Calculated properties

| crystal | space group | case | method | remark | highest Γ-point phonon frequency [cm^-1] | experiment |
|---|---|---|---|---|---|---|
| pyrochlore lutetium hafnate | Fd-3m | - | MACE-MPA-0 (machine-learned potential) | without LO-TO splitting | 800 | - |
| Pb6SnS7 (lead tin sulfide) | R-3 | - | DFT (PBE) | without LO-TO splitting | 206 | - |
| Pb2CaMoO6 (lead calcium molybdenum oxide) | Fm-3m | - | PBE+U | without LO-TO splitting | 800 | - |
| wurtzite aluminium nitride | - | in the GaN lattice | PET-MAD-S 1.6 (machine-learned potential) | without LO-TO splitting | 672 | AlN (F-43m): highest zone-centre phonon 646 cm⁻¹ (film, infrared spectroscopic ellipsometry) |
| K5NaTe3 | P-62m | - | DFT (PBE) | without LO-TO splitting | 214 | - |
| Ba2PbSnO6 (barium lead tin oxide) | P4/mmm | - | SevenNet-l3i5 (machine-learned potential) | without LO-TO splitting | 593 | - |
| RuNiSi4 (ruthenium nickel silicide) | P4/mmm | - | DFT-LDA | without LO-TO splitting | 408 | - |
| wurtzite InSb | P63mc | - | PBE+D3 | without LO-TO splitting | 173 | InSb (zincblende, F-43m): highest zone-centre phonon 179.6 cm⁻¹ (300 K, polarized micro-Raman) |
| Sb2S2Te | I41md | - | MACE-MPA-0+D3(BJ) (machine-learned potential) | doubtful: it relaxed to a cell whose proportions differ from the given one's by over 8%; without LO-TO splitting | 336 | - |
| GaAlAs2 | P3m1 | - | PET-OMat-S (machine-learned potential) | without LO-TO splitting | 346 | - |
| ordered MgS0.5Te0.5 | P3m1 | biaxially strained by -2% in the (11-20) plane | MACE-MPA-0+D3(BJ) (machine-learned potential) | without LO-TO splitting | 347 | - |
| intermetallic NiCd4 | I4/mmm | - | r2SCAN meta-GGA | without LO-TO splitting | 193 | - |